Q: What does DFT-PBEsol give for an Y dopant on a Ca site (Y(Ca)) in Sr2CaAu (No. 63) (1 in 6)?
A: The energy of substitution is 0.50 eV.

Task: estimate the B1WC result for a Mg dopant on a Si site (Mg(Si)) in zircon-type ZrSiO4 (1 in 6).
Answer: calculated max. energy gap near E_F 4.833 eV, calculated E_gap (HOMO-LUMO) 0.000 eV, total spin magnetic moment of the cell 2 Bohr magnetons and largest on-site spin moment 0.316 Bohr magnetons
Measurements on undoped ZrSiO4 (I41/amd) find a band gap of 7.1 eV (estimate from synchrotron-excited luminescence spectra).

Q: What does hybrid DFT (HSE06) give for KCd2F5 (Immm)?
A: The calculated direct band gap is 5.819 eV.

Task: estimate the r²SCAN+SOC result for a neutral He interstitial in ScCuSnS3 (P21/m) (36-atom cell) (remark: doubtful: the cells may differ in a second way, such as a distortion that only some of them made, so their differences needn't come from the stated change).
Answer: calculated max. energy gap near E_F 1.224 eV and calculated E_gap (HOMO-LUMO) 1.224 eV